Simulation summary

When C18H12CuS12 (space group P-1) (ε_biax = +1.5% in the (010) plane) is calculated with rVV10, the volume is 12.9 Å³/atom. When unstrained C18H12CuS12 (P-1) is measured, the volume is 12.90 Å³/atom (293 K, diffraction).

When Hf2FeIn (space group P4/mmm) is calculated with LDA (remark: doubtful: it relaxed to a cell whose proportions differ from the given one's by over 8%), the reflectance at 589 nm is 50.02 %, the refractive index at 589 nm is 3.591, the extinction coefficient at 589 nm is 2.768, the refractive index at 193 nm is 1.517 and the extinction coefficient at 193 nm is 2.260.

When Cd4AsSe2I (space group Ama2) is calculated with HSE06, the volume is 31.4 Å³/atom.

When hcp Mg (space group P63/mmc) (+2% biaxial strain in the (0001) plane) is calculated with LDA (remark: doubtful: the k-mesh, or the interpolation on it, may be too coarse), the lowest optical phonon at the zone centre (negative if imaginary) is 131.8 cm⁻¹.

When Y2ScAlO6 (space group R-3) (+1.6% strain applied along the [0001] axis) is calculated with LDA, the calculated smallest direct gap is 4.482 eV.

When Ni2Pd2Si (space group Cmmm) is calculated with PBEsol+SOC, the density of states within about 0.2 eV of the Fermi level is 0.684 states/eV per atom.

When Cd5ZnS4Te2 (space group P3m1) is calculated with GAM, the lowest optical phonon at the zone centre (negative if imaginary) is 19.63 cm⁻¹.

We ran Stillinger-Weber (force field) on Hg2Zn3S2Se3 (space group Imm2) and found that its lowest optical phonon at the zone centre (negative if imaginary) is 39.47 cm⁻¹.

When Fe5Ni6Al (space group Immm) is calculated with PBEsol, the density of states within about 0.4 eV of the Fermi level is 0.795 states/eV per atom, the spin polarisation near the Fermi level is -33.09 % and the largest spin moment on one atom is 2.661 μB.

We ran r2SCAN on RuRhNiCo (space group Cmm2) (remark: doubtful) and found that its formation energy is 0.25 eV/atom.

When NaHSe (space group P4mm) is calculated with RPA@r2SCAN (remark: doubtful: it includes the strain energy of another functional's geometry), the energy relative to the P4/nmm structure is 51.79 meV/atom.

We ran r2SCAN on NaZr2Cl6 (space group P-31m) (keeping the NaTi2Cl6 lattice) and found that its density of states within about 0.2 eV of the Fermi level is 1.019 states/eV per atom.